DFT results

| formula | space group | system | experiment | functional | remark | highest zone-center phonon frequency [cm⁻¹] |
|---|---|---|---|---|---|---|
| Sn₃S₂Se | P3̄m1, no. 164 | in the Pb₃S₂Se lattice | - | PBE | without LO-TO splitting | 202 |
| Ga₃In₂As₅ | I4̄m2, no. 119 | +0.75% strain applied along the [110] axis | unstrained In0.4Ga0.6As (alloy, F-43m): highest zone-centre phonon 260 cm⁻¹ (far-infrared reflectivity) | MACE-MPA-0 (machine-learned potential) | without LO-TO splitting | 243 |
| hcp Ru | - | +2.25% (0001) biaxial strain, out-of-plane dimension fixed | - | rev-vdW-DF2 | without LO-TO splitting | 246 |
| TiZrCa₂O₆ | Amm2, no. 38 | - | - | SevenNet-l3i5+D3(BJ) (machine-learned potential) | without LO-TO splitting | 790 |